First-principles data

CaLaIrCu (Amm2) by HSE06 -> E_form -0.4 eV/atom
ScGa3 (Fm-3m) by LDA -> V/N 17 Å^3/atom [experiment: ScGa3 (Pm-3m): volume = 17.17 Å³/atom (diffraction)]
CaScZnGa (F-43m) by PBEsol -> D(E) averaged from about 0.2 eV below to about 0.2 eV above EF 0.531 states/eV per atom, Fermi velocity averaged over the Fermi surface 4.245 10⁵ m/s, VRH shear modulus G 37.89 GPa, Young's modulus E in the Hill approximation 93.75 GPa, second-order elastic constant C11 89.80 GPa, second-order elastic constant C12 44.26 GPa
BeCdO2 (Pmn21) by HISS+SOC (remark: without LO-TO splitting) -> highest Γ-point phonon frequency 866 1/cm
In4GaP4Bi (Imm2) by mBEEF -> D(E) averaged from about 0.2 eV below to about 0.2 eV above EF 0.061 states/eV per atom
CdMg6S7 (R3m) by HSE06 -> calculated Eg 3.4 eV
YAgZn (P-6m2) by r2SCAN -> V/N 21 Å^3/atom
CsSnH (Ama2), under +0.75% shear between [010] and [100] by evGW@r2SCAN -> calculated Eg 1.7 eV
Zr2Ti2GeSi (P4mm) by r2SCAN -> V/N 18 Å^3/atom
CsMgAuSe2 (Cmme) by DD-PBE0 -> calculated direct gap Eg,dir 3.552 eV
CaLaAuCu (F-43m) by r2SCAN+D3(BJ) -> D(E) averaged from about 0.2 eV below to about 0.2 eV above EF 0.676 states/eV per atom, Fermi velocity averaged over the Fermi surface 4.850 10⁵ m/s
Nb4NiRu (P2/m) by r2SCAN -> mass density 9.055 g/cm³, average nearest-neighbour interatomic distance 2.713 Å, average distance from Ru to its 8 nearest neighbors 2.731 Å, average distance from Ni to its 8 nearest neighbors 2.731 Å
In3BP3As (R3m) by SevenNet-0 (machine-learned potential) -> frequency of the lowest Γ-point optical mode (negative values denote imaginary frequencies) 33.40 1/cm
Ca2Y2AgAuSe2Te4 (Amm2) by SevenNet-0 (machine-learned potential) (remark: without LO-TO splitting) -> highest Γ-point phonon frequency 148 1/cm
Al3BSb4 (Pmm2) by HSE06 -> V/N 26 Å^3/atom
Mg3Zn3S2Se2Te2 (P1) by PBEsol -> one-third of the trace of the high-frequency dielectric tensor 6.169, orientationally averaged refractive index in the long-wavelength limit 2.484
CoW (Pm-3m), in the CoFe lattice by HLE17 -> D(E) averaged from about 0.2 eV below to about 0.2 eV above EF 0.869 states/eV per atom, electron spin polarization in an energy window around EF -7.11 %, maximum site-projected spin moment 1.526 μB
CuS (P63mc), -1.2% biaxial strain in the (0001) plane by r2SCAN+D3(BJ)-ATM -> V/N 17 Å^3/atom [experiment: unstrained CuS (P63/mmc): volume = 16.97 Å³/atom (diffraction)]
Ba4PN (P2/m) by HSE03+SOC -> D(E) averaged from about 0.2 eV below to about 0.2 eV above EF 0.474 states/eV per atom
Li4CuNBr2 (Immm) by HSE06 -> E_form -1.0 eV/atom
InAsO3 (R3m) by r2SCAN -> V/N 16 Å^3/atom
wurtzite zinc monoxide (P63mc) by GLLB-SC -> calculated direct gap Eg,dir 2.324 eV [experiment: band gap = 3.2 eV (300 K)]
BaNaMg2In2 (P-3m1), in the BaCaMg2In2 lattice by r2SCAN -> bulk resistivity at room temperature 46 μΩ-cm
CdHgS2 (P-4m2), (3+3) SL by PET-MAD-S 1.6 (machine-learned potential) -> V/N 26 Å^3/atom